Computed values

formula & symmetry & observed & functional & volume per atom [Å3/atom] \\
\hline
cubic AlV$_{2}$Se$_{4}$ & #227 & - & r2SCAN+rVV10 & 21.1 \\
triclinic BiReO$_{5}$ & #2 & - & r2SCAN+rVV10 & 15.7 \\
monoclinic Y$_{4}$NiTe$_{3}$ & #13 & - & r2SCAN & 28.3 \\
tetragonal LaCu$_{4}$P$_{2}$ & #136 & - & LDA & 14.2 \\
triclinic MgSc$_{5}$Nb$_{6}$O$_{24}$ & #2 & - & r2SCAN & 11.6 \\
rhombohedral Pb$_{2}$O$_{3}$ & #148 & Pb2O3 (P21/c): volume = 15.28 Å³/atom (diffraction) & r2SCANh & 18.1 \\
orthorhombic Rh & #38 & Rh (Fm-3m): volume = 13.75 Å³/atom (diffraction) & r2SCAN & 14.1 \\
tetragonal HgCd$_{4}$TeSe$_{4}$ & #82 & - & r2SCAN+rVV10 & 29.7 \\
Zr3Os2Cd2 & I4/mmm & - & r2SCAN & 19.3 \\
Hg3(BF4)2F4 & P-3c1 & - & HSE06+D3 & 14.1 \\
MgMnFeH6 & F-43m & - & r2SCANh & 7.1 \\
tetragonal K$_{3}$Al$_{12}$O$_{4}$N$_{10}$ & #111 & - & r2SCAN & 15.9 \\
NaPt2Au3O6 & C2/m & - & HSEsol & 12.8 \\
tetragonal Ni$_{4}$Cu$_{20}$Be$_{22}$PbSn & #99 & - & r2SCAN & 10.4 \\
triclinic Ni$_{26}$Bi$_{15}$S$_{16}$ & #1 & - & r2SCAN+rVV10 & 17.6 \\
orthorhombic SrCaSiO$_{4}$ & #62 & SrCaSiO4 (Pna21): volume = 13.21 Å³/atom (diffraction) & HSE06 & 15.0 \\
orthorhombic CoSn$_{3}$ & #64 & - & r2SCAN & 21.1 \\
tetragonal Zn$_{4}$WN$_{4}$Te & #82 & - & r2SCAN & 14.4 \\
rhombohedral AcAgO$_{2}$ & #166 & - & r2SCAN & 21.2 \\
trigonal Y$_{2}$Zr$_{4}$C$_{3}$N$_{3}$ & #156 & - & r2SCAN & 13.4 \\
monoclinic Li$_{3}$Ga$_{5}$N$_{6}$ & #8 & - & HSE06 & 10.4 \\
monoclinic In$_{5}$O$_{5}$(OH)Cl$_{4}$ & #11 & - & optB86b-vdW & 17.3 \\
trigonal RbTl$_{3}$V$_{2}$O$_{7}$ & #156 & - & r2SCAN & 18.5 \\
SrCa2O3 & P-3m1 & - & r2SCAN & 14.9 \\
orthorhombic AgMnAsO$_{4}$ & #62 & - & r2SCAN+U+rVV10 & 12.4 \\
rhombohedral CaPbO$_{3}$ & #161 & - & HSE06 & 14.0 \\
triclinic Nd$_{8}$PaO$_{4}$(AsO$_{4}$)$_{7}$ & #1 & - & r2SCAN & 13.5 \\
Sr2BiScO6 & P21/c & - & r2SCAN & 13.8 \\
CoGaAl2O6 & Cm & - & r2SCAN & 9.6 \\
cubic MgS & #216 & MgS (Fm-3m): volume = 17.61 Å³/atom (diffraction) & r2SCAN+rVV10 & 22.5 \\
monoclinic Na$_{2}$ZnNiO$_{4}$ & #15 & - & r2SCAN & 10.0 \\
monoclinic Sr$_{3}$Zr$_{2}$NbN$_{6}$ & #12 & - & r2SCAN+rVV10 & 14.0 \\